NaAg2PO4 in I-42m was studied in r2SCAN, where its 4d-projected electron count per Ag site in the occupied bands equals 9.9, its band center ε_4d − E_VBM of occupied Ag states equals -2.78 eV, its 3p-projected electron count per P site in the occupied bands equals 1.1, its band center ε_3p − E_VBM of occupied P states equals -6.70 eV, its 2p-projected electron count per O site in the occupied bands equals 5.1 and its band center ε_2p − E_VBM of occupied O states equals -4.53 eV.

CsCdAuTe2 in Cmme was studied in r2SCAN+rVV10 shifted to the HSE06 gap, where its n (E ∥ a, λ = 589 nm) equals 2.66, its refractive index along the b axis at 589 nm equals 2.74 and its c-axis refractive index at 589 nm equals 2.80.

SrCaZn2 in Pmc2_1 was studied in r2SCAN, where its average Bader volume of Sr equals 23.4 Å^3, its average Bader volume of Ca equals 18.4 Å^3 and its average Bader volume of Zn equals 37.1 Å^3.

AgAlGeS4 in I-4 was studied in HSE06, where its calculated lowest direct bandgap equals 3.60 eV and its calculated E_g (with SOC) equals 3.34 eV.

Experiment gives FePO4 (Pnma) an ordered moment of 4.15 μB (for Fe, at 2 K, by neutron diffraction, on a powder). Within r2SCAN+U, FePO4 in P-1 is found to have a largest spin magnetic moment in an atom-centered sphere of 3.91 Bohr magnetons.

Mg2IrSi2 in C2/m was studied in r2SCAN, where its real part of the dielectric constant at a wavelength of 633 nm equals 4.2 and its imaginary dielectric function ε_2(633 nm) equals 16.

Within r2SCAN, Sr3Au4Ge4 in Immm is found to have a L* of 75, a colour parameter a* of -4, a CIE 1976 b* coordinate of 7 and a C* (CIELAB color) of 9.

Within r2SCAN, Sc4N in C2/c is found to have a single-crystal elastic constant C46 of -2.2 GPa.